Calculated properties

* cubic AlCu2Ti (Fm-3m), -1% biaxial strain in the (110) plane: DFT (PBEsol) volume 13.0 Å³ per atom [experiment: unstrained AlCu2Ti (Fm-3m): volume = 13.66 Å³/atom (diffraction)]
* orthorhombic V2TaGe6 (C222): vdW-DF3-opt1 volume 14.9 Å³ per atom
* cubic Al2RuTi (Fm-3m): N12 volume 14.2 Å³ per atom
* hexagonal Zn3Pd2Sc3 (P-62m): DFT (PBEsol) volume 17.6 Å³ per atom
* tetragonal Sr2OTe (P4/nmm): r2SCAN+D4 volume 27.0 Å³ per atom
* Ca2PdN2 (I4/mmm): r2SCAN+rVV10 volume 15.7 Å³ per atom
* monoclinic Cd2MgBeTeSe3 (Cm): DFT (PBEsol) volume 25.8 Å³ per atom
* orthorhombic NiSi (nickel monosilicide) (Immm): MACE-MPA-0 (machine-learned potential) (remark: doubtful: it relaxed to a cell whose proportions differ from the given one's by over 8%) volume 12.4 Å³ per atom [experiment: NiSi (Pnma): volume = 12.10 Å³/atom (diffraction)]
* tetragonal Ga2NSb (P-4m2): DFT (PBEsol) volume 18.7 Å³ per atom
* orthorhombic CaBa2O3 (Immm): SevenNet-0 (machine-learned potential) volume 19.3 Å³ per atom
* monoclinic GaInS2Se (Cm), +0.75% biaxial strain in the (001) plane: MACE-MPA-0 (machine-learned potential) volume 26.8 Å³ per atom
* rhombohedral SnAg5 (R32): HSE06 hybrid DFT volume 18.6 Å³ per atom